Computed values

formula  symmetry  system  theory  remark  result  experimental value
delafossite AgInO2  -  +1.6% biaxial strain in the (11-20) plane, other dimensions held  PBEsol+D3(BJ)  doubtful: the gap is so narrow that the bands may be crossed or inverted  computed VBM–CBM gap 0.11 eV  unstrained AgInO2 (3-layer polytype, R-3m): band gap 2.1 eV (powder, diffuse reflectance)
WMoRhPt  Pmmm, #47  -  HSE06 hybrid DFT  -  speed of sound (shear waves, polycrystal) 3.327 km s⁻¹; Debye temperature from elastic constants 450.0 K  -